Computed values

| formula | space group | case | theory | volume [Å³ per atom] | measured |
|---|---|---|---|---|---|
| Ir₃BeGa₂ | P4mm | - | r²SCAN | 12.8 | - |
| Ca2Pt(OH)2S2 | C2/m | - | r²SCAN | 15.0 | - |
| Ag₂CdGeS₄ | Pmn2₁ | - | r²SCANh | 23.0 | - |
| Sm₂MnRhO₆ | P-1 | - | r²SCAN+U | 11.8 | - |
| Ta3Nb2V2S2 | I4/mmm | - | r²SCAN | 17.0 | - |
| BaLa2Co2ThO8 | P4/mmm | - | HSE | 14.7 | - |
| LiY7Ni7CrF40 | P1 | - | r²SCAN+U | 14.0 | - |
| Tl₃₁Ga(P₂O₇)₈ | P3 | spin polarisation off | r²SCAN | 16.8 | - |
| Hf₅In₂B₈ | C2/m | - | r²SCAN | 12.4 | - |
| HoGa2 | Imma | - | HSE | 19.9 | HoGa2 (P6/mmm): volume = 20.51 Å³/atom (diffraction) |
| orthorhombic barium diiodide | Pnma | - | r²SCAN | 43.2 | volume = 42.18 Å³/atom (diffraction) |
| Zr₂Pd₂N | P-3m1 | - | r²SCAN | 15.8 | - |